First-principles data

At the DFT-r2SCAN level, the (110) surface of TiTaSi4 [F222] (6.2 Å film) shows an electron work function of 4.23 eV.

According to HSE06@PBE, the (11-20) surface of Sn2PbSeTe2 [P3m1] (8.8 Å film) has a calculated VBM–CBM gap of 0.98 eV.

According to PET-OMat-S (machine-learned potential), Al1 As4 Ga3 In1 P1 [Cm, no. 8] has a G_VRH of 35.91 GPa, a polycrystalline Young's modulus (Hill) of 89.94 GPa, a largest normal-mode wavenumber at the simulation cell's Brillouin-zone center of 380.8 1/cm, a mixing energy relative to Ga₄AlPAs₄ and In₄AlPAs₄ in the Imm2 structure of 8.413 meV/atom, an isotropic Poisson ratio (VRH) of 0.252 and a Vickers hardness (empirical model) of 5.423 GPa.

At the DFT-PBE level, a neutral titanium-on-niobium antisite defect in Nb1 O4 Ti1 [P4̄2₁m, no. 113] (24-atom host supercell, chemical potentials taken from the elemental phases) (remark: doubtful: it includes the strain energy of another functional's geometry) shows a formation energy of -1.66 eV.

According to PET-OMat-S (machine-learned potential), As2 In5 Sb3 [R3m, no. 160] has a B0 of 40 GPa.

According to DFT-PBE, a (111)-oriented film of CoSi₂ (cobalt disilicide) (approximately 9 Å thick, with W on the outermost Si sites) has an electron work function of 4.30 eV.

At the PBE+D3(BJ) level, a neutral Cu interstitial in Se [P3121] (27-atom cell, from the pure elements) (remark: doubtful: it includes the strain energy of another functional's geometry) shows a formation energy of 1.61 eV.

According to SevenNet-0 (machine-learned potential), oxygen-site nitrogen (next to 1 Ti) in Ba1 O6 Pb1 Ti2 [I4mm, no. 107] (1 of 18 replaced) has an energy of substitution of 4.35 eV.

At the PBE+D3(BJ) level, In2SeS [P-6m2] shows a B0 of 30 GPa.

According to DFT (LDA), the (100) surface of NaZnSb [P4/nmm] (6.6 Å film) has a surface formation energy of 0.61 J m⁻².

In experiments on RuB2 (Pmmn), a = 4.646, b = 2.866, c = 4.046 Å (orthorhombic, powder XRD, on the paper's own axes) and the density is 7.567 g/cm³ (X-ray). At the DFT-r2SCAN level, orthorhombic ruthenium diboride shows an a-axis lattice constant of 2.871 Å, a b-axis length of 4.645 Å, a c of 4.040 Å, a mass density of 7.563 g/cm^3, a mean distance to the closest neighbouring atom of 1.932 Å and a shortest interatomic distance of 1.820 Å.

According to DFT-PBE, Ga6 Ta1 Y1 [I4mm, no. 107] has an elastic stiffness c33 of 122.4 GPa, an elastic stiffness c44 of 57.65 GPa, an isotropic Poisson ratio (VRH) of 0.236, a polycrystalline longitudinal elastic wave velocity vl of 4.407 km s⁻¹, a polycrystalline shear wave velocity of 2.590 km s⁻¹ and a Debye temperature (elastic) of 326.5 K.